Calculated properties

WMo3S8 in Imm2
functional: TPSS
directionally averaged hole effective mass (harmonic mean): 0.685 mₑ

BaO₆PbZr₂ in Pmm2
functional: r2SCAN meta-GGA
remark: doubtful: it includes the strain energy of another functional's geometry
E_form: -3.2 eV atom⁻¹

IrCo2Si6 in Immm
functional: PET-OMat-S (machine-learned potential)
E_form: -0.4 eV atom⁻¹

SSeW, nanosheet, in-plane strain: +1%, biaxial
functional: SCAN
remark: doubtful
E_vac − E_CBM: 4.3 eV

β-CoH₂O₂, (0001) biaxial strain, ε = -0.5%
functional: r2SCAN meta-GGA
net magnetization: 0.6 Bohr magnetons per atom

BP in R-3m
functional: SevenNet-0 (machine-learned potential)
V/N: 12 Å³ per atom
measured: BP (F-43m): volume 11.77 Å³/atom (diffraction)

SiGe in R3m, +2.4% biaxial strain in the (0001) plane
functional: Tersoff (force field)
remark: without LO-TO splitting
highest phonon wavenumber at q = 0 (without LO–TO splitting): 461 cm⁻¹
measured: Si0.5Ge0.5 (diamond-type random alloy, Fd-3m): highest zone-centre phonon 490 cm⁻¹ (film, 300 K, Raman scattering)

AgBr₂Na in P4/mmm
functional: GW (G0W0 from PBEsol)
calculated electronic band gap: 2.3 eV

SiGe5Sb8 in Pm
functional: DFT (PBE)
average nearest-neighbor distance at the 3-coordinate Sb site: 2.734 Å

CeHfO₄ in C2/c
functional: DFT (PBEsol)
remark: doubtful
conduction-band effective mass: 7.00 mₑ

AlHfN₃Ru₃ in P6̄m2
functional: optB88-vdW
E_form: -0.5 eV atom⁻¹

cubic perovskite O₃PbSn, at the lattice parameters of CaSnO₃
functional: DFT (PBE)
⟨dNN⟩: 2.202 Å
average nearest-neighbor distance at the 12-coordinate Pb site: 2.875 Å